Simulation summary

formula & space group & lab value & method & remark & result \\
\hline
Sr4Pd5P5 & Cmcm & - & r2SCAN & metallic, and in good metals electrons carry most of the heat & κ_e at 300 K (Wiedemann–Franz, PBEsol) 18 W/(m K); B/G ratio 2.12; speed of longitudinal sound waves 4.94 km/s; transverse wave speed c_T 2.66 km/s; average sound velocity 2.97 km/s; θ_D 324 K; minimum phonon thermal conductivity 0.77 W/(m K) \\
SnGaZn2Ba & I4mm & - & r2SCAN & metallic, and in good metals electrons carry most of the heat & κ_el at 300 K from the Wiedemann–Franz relation 26 W/(m K); B/G ratio 1.79; speed of longitudinal sound waves 3.73 km/s; transverse wave speed c_T 2.11 km/s; average sound velocity 2.35 km/s; θ_D 243 K; minimum phonon thermal conductivity 0.53 W/(m K) \\
MgZr4N5 & I4/m & - & r2SCAN & metallic, and in good metals electrons carry most of the heat & κ_e at 300 K (Wiedemann–Franz, PBEsol) 47 W/(m K); B/G ratio 1.45; speed of longitudinal sound waves 8.48 km/s; transverse wave speed c_T 5.08 km/s; average sound velocity 5.62 km/s; θ_D 736 K; minimum phonon thermal conductivity 2.0 W/(m K) \\
Ga2ZnRuSc4 & R-3m & - & r2SCAN & metallic, and in good metals electrons carry most of the heat & κ_el at 300 K from the Wiedemann–Franz relation 19 W/(m K); B/G ratio 2.03; speed of longitudinal sound waves 5.46 km/s; transverse wave speed c_T 2.98 km/s; average sound velocity 3.32 km/s; θ_D 378 K; minimum phonon thermal conductivity 0.93 W/(m K) \\
W3VTa2 & P4/mmm & - & r2SCAN & metallic, and in good metals electrons carry most of the heat & κ_el at 300 K from the Wiedemann–Franz relation 82 W/(m K); B/G ratio 4.01; speed of longitudinal sound waves 4.53 km/s; transverse wave speed c_T 1.96 km/s; average sound velocity 2.21 km/s; θ_D 261 K; minimum phonon thermal conductivity 0.74 W/(m K) \\
ordered NiGe0.5Si0.5 & P2_1/m & - & r2SCAN & metallic, and in good metals electrons carry most of the heat & κ_el at 300 K from the Wiedemann–Franz relation 70 W/(m K); B/G ratio 2.06; speed of longitudinal sound waves 6.11 km/s; transverse wave speed c_T 3.32 km/s; average sound velocity 3.70 km/s; θ_D 473 K; minimum phonon thermal conductivity 1.3 W/(m K) \\
PtRhRuV & Pmmm & - & r2SCAN & metallic, and in good metals electrons carry most of the heat & κ_e at 300 K (Wiedemann–Franz, PBEsol) 64 W/(m K); B/G ratio 1.61; speed of longitudinal sound waves 6.26 km/s; transverse wave speed c_T 3.65 km/s; average sound velocity 4.05 km/s; θ_D 503 K; minimum phonon thermal conductivity 1.3 W/(m K) \\
PtTe & R-3m & - & r2SCAN+rVV10 & metallic, and in good metals electrons carry most of the heat & electronic thermal conductivity at 300 K from the Wiedemann–Franz law (r2SCAN) 55 W/(m K); B/G ratio 5.84; speed of longitudinal sound waves 2.43 km/s; transverse wave speed c_T 0.91 km/s; average sound velocity 1.03 km/s; θ_D 106 K; minimum phonon thermal conductivity 0.28 W/(m K) \\
Hf4GaSnN2 & P-6m2 & - & r2SCAN & metallic, and in good metals electrons carry most of the heat & κ_el at 300 K from the Wiedemann–Franz relation 30 W/(m K); B/G ratio 1.71; speed of longitudinal sound waves 4.95 km/s; transverse wave speed c_T 2.84 km/s; average sound velocity 3.15 km/s; θ_D 373 K; minimum phonon thermal conductivity 0.93 W/(m K) \\
Zr6AuSn & Pm-3 & - & r2SCAN & metallic, and in good metals electrons carry most of the heat & κ_el at 300 K from the Wiedemann–Franz relation 19 W/(m K); B/G ratio 1.78; speed of longitudinal sound waves 4.90 km/s; transverse wave speed c_T 2.78 km/s; average sound velocity 3.09 km/s; θ_D 330 K; minimum phonon thermal conductivity 0.75 W/(m K) \\
Al4Pt3PdSr2 & P-4m2 & - & r2SCAN & metallic, and in good metals electrons carry most of the heat & κ_el at 300 K from the Wiedemann–Franz relation 31 W/(m K); B/G ratio 3.93; speed of longitudinal sound waves 4.08 km/s; transverse wave speed c_T 1.78 km/s; average sound velocity 2.01 km/s; θ_D 221 K; minimum phonon thermal conductivity 0.58 W/(m K) \\
rock-salt LaO & Fm-3m & Debye temperature = 305 K (polycrystal, calorimetric, normal-state heat capacity) & r2SCAN & metallic, and in good metals electrons carry most of the heat & κ_e at 300 K (Wiedemann–Franz, PBEsol) 48 W/(m K); B/G ratio 2.05; speed of longitudinal sound waves 5.43 km/s; transverse wave speed c_T 2.96 km/s; average sound velocity 3.30 km/s; θ_D 381 K; minimum phonon thermal conductivity 0.95 W/(m K) \\
InAg3 & I4/mmm & - & r2SCAN & metallic, and in good metals electrons carry most of the heat & κ_el at 300 K from the Wiedemann–Franz relation 140 W/(m K); B/G ratio 4.59; speed of longitudinal sound waves 3.46 km/s; transverse wave speed c_T 1.42 km/s; average sound velocity 1.61 km/s; θ_D 182 K; minimum phonon thermal conductivity 0.50 W/(m K) \\
GaZr4C2S & P-6m2 & - & r2SCAN & metallic, and in good metals electrons carry most of the heat & κ_el at 300 K from the Wiedemann–Franz relation 28 W/(m K); B/G ratio 1.39; speed of longitudinal sound waves 6.86 km/s; transverse wave speed c_T 4.16 km/s; average sound velocity 4.60 km/s; θ_D 540 K; minimum phonon thermal conductivity 1.3 W/(m K) \\
ErSi & Cmcm & - & r2SCAN & metallic, and in good metals electrons carry most of the heat & κ_el at 300 K from the Wiedemann–Franz relation 33 W/(m K); B/G ratio 1.37; speed of longitudinal sound waves 5.02 km/s; transverse wave speed c_T 3.05 km/s; average sound velocity 3.37 km/s; θ_D 365 K; minimum phonon thermal conductivity 0.82 W/(m K) \\
ZrSc2N2 & R-3m & - & r2SCAN & metallic, and in good metals electrons carry most of the heat & κ_e at 300 K (Wiedemann–Franz, PBEsol) 33 W/(m K); B/G ratio 2.23; speed of longitudinal sound waves 6.78 km/s; transverse wave speed c_T 3.59 km/s; average sound velocity 4.01 km/s; θ_D 490 K; minimum phonon thermal conductivity 1.3 W/(m K) \\
Ga3AuLa & I4mm & - & r2SCAN & metallic, and in good metals electrons carry most of the heat & κ_el at 300 K from the Wiedemann–Franz relation 33 W/(m K); B/G ratio 2.22; speed of longitudinal sound waves 4.02 km/s; transverse wave speed c_T 2.13 km/s; average sound velocity 2.39 km/s; θ_D 259 K; minimum phonon thermal conductivity 0.62 W/(m K) \\
Ti2ScN2 & Immm & - & r2SCAN & metallic, and in good metals electrons carry most of the heat & κ_el at 300 K from the Wiedemann–Franz relation 27 W/(m K); B/G ratio 1.36; speed of longitudinal sound waves 8.89 km/s; transverse wave speed c_T 5.41 km/s; average sound velocity 5.98 km/s; θ_D 770 K; minimum phonon thermal conductivity 2.1 W/(m K) \\
BaCa3Pd & Pm-3m & - & r2SCAN & metallic, and in good metals electrons carry most of the heat & κ_el at 300 K from the Wiedemann–Franz relation 17 W/(m K); B/G ratio 2.07; speed of longitudinal sound waves 3.58 km/s; transverse wave speed c_T 1.94 km/s; average sound velocity 2.17 km/s; θ_D 190 K; minimum phonon thermal conductivity 0.36 W/(m K) \\
Ni4ZrMg & F-43m & - & r2SCAN & metallic, and in good metals electrons carry most of the heat & κ_el at 300 K from the Wiedemann–Franz relation 31 W/(m K); B/G ratio 2.15; speed of longitudinal sound waves 6.04 km/s; transverse wave speed c_T 3.24 km/s; average sound velocity 3.62 km/s; θ_D 457 K; minimum phonon thermal conductivity 1.3 W/(m K) \\
Hf4C2AsS & P-6m2 & - & r2SCAN & metallic, and in good metals electrons carry most of the heat & κ_el at 300 K from the Wiedemann–Franz relation 29 W/(m K); B/G ratio 1.46; speed of longitudinal sound waves 5.52 km/s; transverse wave speed c_T 3.30 km/s; average sound velocity 3.65 km/s; θ_D 438 K; minimum phonon thermal conductivity 1.1 W/(m K) \\
Co6MgP4 & P-6m2 & - & r2SCAN & metallic, and in good metals electrons carry most of the heat & κ_el at 300 K from the Wiedemann–Franz relation 12 W/(m K); B/G ratio 2.12; speed of longitudinal sound waves 7.16 km/s; transverse wave speed c_T 3.85 km/s; average sound velocity 4.30 km/s; θ_D 573 K; minimum phonon thermal conductivity 1.7 W/(m K) \\
RhNb2Zr2 & I4/mmm & - & r2SCAN & metallic, and in good metals electrons carry most of the heat & κ_el at 300 K from the Wiedemann–Franz relation 21 W/(m K); B/G ratio 3.14; speed of longitudinal sound waves 5.09 km/s; transverse wave speed c_T 2.41 km/s; average sound velocity 2.71 km/s; θ_D 304 K; minimum phonon thermal conductivity 0.78 W/(m K) \\
Ru3HoB2 & P6/mmm & - & r2SCAN & metallic, and in good metals electrons carry most of the heat & κ_el at 300 K from the Wiedemann–Franz relation 18 W/(m K); B/G ratio 2.14; speed of longitudinal sound waves 6.11 km/s; transverse wave speed c_T 3.28 km/s; average sound velocity 3.66 km/s; θ_D 464 K; minimum phonon thermal conductivity 1.3 W/(m K) \\